Simulation summary

Task: estimate the PBE result for NaNbOH₃ (space group P1̄) (under an applied pressure of 9 GPa).
Answer: density of states within about 0.4 eV of the Fermi energy 0.224 states/eV per atom

Q: What does HSE06 give for cubic BaTiO₃ (lattice parameters set to PbTiO₃ values)?
A: The computed direct gap E_g,dir is 3.233 eV.
In the lab, unstrained BaTiO3 (Pm-3m) shows a band gap of 3.41 eV (thermal gap from high-temperature equilibrium conductivity (above 600 C), conductivity minimum vs PO2).

Q: What does Stillinger-Weber (force field) give for zinc-blende HgSe (space group F4̄3m) ((111) in-plane biaxial strain of +2.4%)?
A: The lowest ω_opt(Γ) (< 0 if imaginary) is 208.6 1/cm.

Task: estimate the PET-MAD-S 1.6 (machine-learned potential) result for 18R-ZnS (space group R3m) ((0001) in-plane biaxial strain of +0.5%).
Answer: strain energy E_s 0.442 meV/atom and avg. in-plane stress (+ = tension) 0.736 GPa

Q: What does PBEsol give for W₂ZnAl (space group P4/mmm)?
A: The computed band gap is 0.0 eV.

Q: What does SevenNet-0 (machine-learned potential) give for InLiO (space group P4/mmm)?
A: The bulk modulus is 61 GPa.

Task: estimate the LAK result for Cr₅Te₈ (space group P3̄m1).
Answer: density of states within about 0.4 eV of the Fermi energy 0.311 states/eV per atom, spin polarization ratio near the Fermi energy 59.28 % and maximum local spin moment 3.365 μ_B

Q: What does HSE06@PBE give for ZnSiO₃ (space group R32) ((0001) in-plane biaxial strain of -1%)?
A: The computed band gap is 5.4 eV.

Task: estimate the PBEsol result for a freestanding sheet of Ge₂MoCrTe₆ (ε_biax = -2% in plane).
Answer: density of states within about 0.2 eV of the Fermi energy 0.288 states/eV per atom, spin polarization ratio near the Fermi energy 11.05 % and maximum local spin moment 3.167 μ_B

Q: What does SCAN give for Hf2TiWSi4 (space group Pmmm) (at 12 GPa)?
A: The density of states within about 0.2 eV of the Fermi energy is 0.473 states/eV per atom.

Q: What does SCAN give for CoAg (space group Amm2)?
A: The density of states within about 0.4 eV of the Fermi energy is 0.590 states/eV per atom, the spin polarization ratio near the Fermi energy is -52.98 % and the maximum local spin moment is 1.987 μ_B.

Q: What does r2SCAN give for high quartz (SiO₂) (+3% axial strain in the [0001] direction)?
A: The mean atomic volume is 14 Å³ per atom.
Experiment gives unstrained SiO2 (P6222) a volume of 13.23 Å³/atom (diffraction).